{"formula": "tungsten(IV) fluoride (WF4)", "sg": "I4/mmm", "xc": "LDA", "bulk modulus B [GPa]": 89}
{"formula": "α-cristobalite silicon(IV) oxide", "xc": "HSE06", "bulk modulus B [GPa]": 16, "experiment": "bulk modulus 16.4 GPa (Hill average of Brillouin-scattering elastic constants)"}
{"formula": "V4Nb3", "sg": "R-3m", "xc": "MACE-MPA-0 (machine-learned potential)", "remark": "doubtful: it relaxed to a cell whose proportions differ from the given one's by over 8%", "bulk modulus B [GPa]": 160}
{"formula": "Cs2CuRhF6", "sg": "Fm-3m", "xc": "PBEsol", "bulk modulus B [GPa]": 68}
{"formula": "ordered Cd0.25Zn0.5Hg0.25Se0.75Te0.25", "sg": "Cc", "xc": "Stillinger-Weber (force field)", "bulk modulus B [GPa]": 60}
{"formula": "Ca2LaYGa4Si4", "sg": "C2/m", "xc": "MACE-MPA-0 (machine-learned potential)", "bulk modulus B [GPa]": 64}
{"formula": "La2NAs", "sg": "P4/mmm", "xc": "r2SCAN", "bulk modulus B [GPa]": 87}
{"formula": "ordered Cd0.75Hg0.25Se0.625Te0.375", "sg": "P3m1", "xc": "Stillinger-Weber (force field)", "bulk modulus B [GPa]": 48}